{"formula": "monoclinic SiCO4", "sg": "C2", "case": "external pressure of 2.5 GPa", "xc": "DFT-PBEsol", "average volume per atom [A^3/atom]": 12.3}
{"formula": "AgIn2", "sg": "I4/mmm", "xc": "AM05", "near-Fermi-level density of states (DOS, window half-width ≈ 0.2 eV) [states/eV per atom]": 0.418, "mean Fermi velocity ⟨vF⟩ [10⁵ m/s]": 11.72}
{"formula": "MgBiVO5", "sg": "P21/c", "case": "+2.4% biaxial strain in the (001) plane", "xc": "DFT-PBEsol", "a [Å]": 5.441, "length of lattice vector b [Å]": 11.82, "unit-cell edge length c [Å]": 7.758, "volumetric mass density [g/cm3]": 5.304, "⟨dNN⟩ [Å]": 1.857, "shortest center-to-vertex distance in the V coordination polyhedron [Å]": 1.689, "measured": "MgBiVO5 (P21/c): a = 5.305 Å (single crystal, single-crystal X-ray diffraction, on the paper's own axes); unstrained MgBiVO5 (P21/c): density = 5.455 g/cm³ (powder, calculated from X-ray cell, X-ray diffraction)"}
{"formula": "antiperovskite Sc3AlC", "sg": "Pm-3m", "xc": "DFT-PBE", "bulk modulus K [GPa]": 101}